Calculated properties

Crystal	Symmetry	System	Functional	Remark	Result	measured
trigonal In2ZrHf3C2	P-3m1	P-3m1-ordered, unlike-pair fraction 0%	PET-OMat-S (machine-learned potential)	-	average volume per atom 18 A^3/atom	-
orthorhombic Pb6S2SeTe3	Pmmm	biaxial ε∥ = +1.5%, (001) plane	PBEsol	-	energy relative to the unstrained structure 3.706 meV/atom; avg. in-plane stress (+ = tension) 1.249 GPa	-
cubic AgNaKRbF6	F-43m	-	SevenNet-0 (machine-learned potential)	-	average volume per atom 17 A^3/atom	-
tetragonal ZrHfSr3O7	I4mm	-	r2SCAN	-	hole effective mass mh* harmonically averaged over directions 1.406 mₑ	-
monoclinic Bi4SrBaO12	C2/m	biaxial ε∥ = +0.8%, (001) plane	HSE06	-	theoretical VBM–CBM gap 2.7 eV	-
rhombohedral MnTe2	R-3m	-	r²SCAN+rVV10	-	ΔEf -0.4 eV atom⁻¹	MnTe2 (cubic, Pa-3): formation enthalpy = -123.4 kJ/mol (298 K)
rhombohedral Zr3NO	R-3	-	HSE06	doubtful: it includes the strain energy of another functional's geometry	ΔEf -1.9 eV atom⁻¹	-
orthorhombic HgCd3S4	Amm2	-	PBEsol	-	hole effective mass mh* harmonically averaged over directions 0.225 mₑ; median optical transition energy 4.770 eV	-
SrSc2ZrO6	P4/mmm	-	PBEsol	-	ΔEf -3.0 eV atom⁻¹	-
Sb6TeSe3	Pm	+2.4% biaxial strain in the (100) plane	SOGGA	-	mean density of states in a window of roughly ±0.2 eV centred on EF 0.399 states/eV per atom; energy relative to the unstrained structure 6.847 meV/atom; avg. in-plane stress (+ = tension) 1.835 GPa	-
tetragonal GaInCdGeN4	I-4	-	MS0	-	average electron effective mass 0.09 mₑ	-
GaAl3P3Sb	R3m	-	GFN1-xTB (tight binding)	-	softest optical mode frequency at q = 0 (negative if unstable) 70.20 cm-1	-
beta-MoGe2	-	biaxial ε∥ = +1.2%, (100) plane	r2SCAN	-	average volume per atom 15 A^3/atom	unstrained MoGe2 (Pnma): volume = 15.65 Å³/atom (diffraction)
orthorhombic In2CuAgS4	Ama2	-	MACE-MPA-0 (machine-learned potential)	-	bulk modulus B0 52 GPa	-
orthorhombic Sn4Cu2NbZr	Cmm2	P4mm-type ordering	PBEsol	-	mean density of states in a window of roughly ±0.4 eV centred on EF 0.343 states/eV per atom	-
orthorhombic AlRbS2	Ama2	-	TASK	doubtful	hole effective mass mh* harmonically averaged over directions 2.643 mₑ	-